DFT results

| Compound | Space group | Method | Result | observed |
|---|---|---|---|---|
| GdBeB | P63/mmc | r²SCAN | shear modulus of elasticity 71 GPa; elastic modulus (E) 174 GPa | - |
| MgPt$_{2}$Bi$_{2}$ | I4/mmm | r²SCAN | shear modulus of elasticity 16 GPa; elastic modulus (E) 45 GPa | - |
| NaGeH3 | Pnma | r²SCAN | shear modulus of elasticity 7.3 GPa; elastic modulus (E) 19 GPa | - |
| niobia (Nb$_{2}$O$_{5}$) | C2/m | r2SCAN+rVV10 | shear modulus of elasticity 49 GPa | Nb2O5 (P2/m): shear modulus = 58.5 GPa (polycrystal, 295 K, sonic resonance) |